DFT results

Pt₃S₂Se₄ in P-3m1, no. 164, uniaxial ε_[11-20] = +1.5%, ε⊥ = 0 by optB88-vdW (remark: doubtful) → near-Fermi-level density of states (DOS, window half-width ≈ 0.2 eV) 0.165 states/eV per atom
Sr₂Zn₃O₅ in Immm, no. 71, under an applied pressure of 4 GPa by DFT (PBE) → volume 12.9 Å^3/atom
CaHgZnO3 in Cm, at 8 GPa by RPBE → volume 12.8 Å^3/atom
Na₂AuSn in F-43m, no. 216 by DFT (r2SCAN) → formation energy from the elements -0.32 eV per atom
AuIn₄ in Ccce, no. 68, biaxially strained by +2% in the (010) plane by vdW-DF2 → volume 32.1 Å^3/atom
CeRhIn₅ in P4/mmm, no. 123 by DFT (PBE) → a 4.713 Å, unit-cell parameter c 7.574 Å, ρ 8.067 g/cm³, mean NN distance 2.932 Å, minimum first-shell coordination distance d_min of In 2.788 Å, maximum first-shell bond length around indium 3.332 Å; vs lab value: a = 4.638, c = 7.521 Å (tetragonal HoCoGa5-type, single crystal, 1.9 K, single-crystal neutron diffraction)
Cs₂AgTaS₄ in Fddd, no. 70 by DFT (PBEsol) → a 5.877 Å, b-axis lattice constant 14.07 Å, unit-cell parameter c 24.41 Å, ρ 4.494 g/cm³, mean NN distance 2.626 Å, minimum first-shell coordination distance d_min of S 2.288 Å; vs lab value: a = 5.976, b = 14.098, c = 24.61 Å (diffraction, on the paper's own axes)
AlBN₂ in Amm2, no. 38, under an applied pressure of 4 GPa by r2SCAN+rVV10 → calculated energy gap 2.59 eV
ordered WS₀.₇₅Se₁.₂₅ in P3m1, no. 156, +2% (0001) biaxial strain, out-of-plane dimension fixed by DFT (PBE) → calculated energy gap 0.57 eV
FePtCoNi in Pmmm, no. 47 by DFT (r2SCAN) (remark: doubtful: it includes the strain energy of another functional's geometry) → formation energy from the elements -0.23 eV per atom
NbZr3O8 in Pmm2 by DFT (PBE) → volume 11.4 Å^3/atom
TiWZn₆ in P4/mmm, no. 123, biaxially strained by +3% in the (001) plane by vdW-DF2 → near-Fermi-level density of states (DOS, window half-width ≈ 0.2 eV) 0.446 states/eV per atom, strain energy 11.60 meV per atom, average of the two in-plane principal stresses (tension taken as positive) 4.599 GPa
Sb₂SSeI₂ in Pmn2₁, no. 31, applied [100]–[001] shear of +3.6% by PBE+D3(BJ) → me* 0.33 m0
ordered Hf₀.₇₅Ti₀.₂₅S₂ in I-42m, no. 121 by DFT (PBEsol) (remark: doubtful) → me* 3.08 m0
TaSe₂ in P6₃/mmc, no. 194 by rev-vdW-DF2 → near-Fermi-level density of states (DOS, window half-width ≈ 0.2 eV) 0.824 states/eV per atom
HfMoN₂ in P-3m1, no. 164 by DFT (PBE) → lowest optical phonon frequency at Γ (imaginary shown as negative) 149.0 1/cm
Li₃Pb in Fm-3m, no. 225 by revPBE+SOC → near-Fermi-level density of states (DOS, window half-width ≈ 0.2 eV) 0.312 states/eV per atom, mean magnitude of the group velocity on the Fermi surface 7.410 10⁵ m/s
BSb, atomically thin sheet by DFT (PBE) → lowest optical phonon frequency at Γ (imaginary shown as negative) 85.92 1/cm
HfCrN₂ in P-3m1, no. 164 by DFT (r2SCAN) → near-Fermi-level density of states (DOS, window half-width ≈ 0.2 eV) 0.260 states/eV per atom, mean magnitude of the group velocity on the Fermi surface 5.048 10⁵ m/s, spin polarization near EF 30.23 %, maximum atom-resolved spin moment 2.535 Bohr magnetons
Ti in R-3m, no. 166 by DFT (r2SCAN) (remark: doubtful: it includes the strain energy of another functional's geometry) → relative energy vs. the P6/mmm polymorph 42.37 meV per atom
Sb in Pm-3m, no. 221, under an applied pressure of 1.5 GPa by PET-OMat-S (machine-learned potential) → volume 28.9 Å^3/atom; vs lab value: Sb (Pm-3m) at ambient pressure: volume = 31.55 Å³/atom (diffraction)
AgSiF6 in P-1 by PBE+D3(BJ) → near-Fermi-level density of states (DOS, window half-width ≈ 0.2 eV) 0.668 states/eV per atom
PbGe4Se3Te2 in R3m by mBJ → calculated minimum direct band gap 0.533 eV
ordered CuCl₀.₅I₀.₅ in P3m1, no. 156 by GFN1-xTB (tight binding) → lowest optical phonon frequency at Γ (imaginary shown as negative) 45.89 1/cm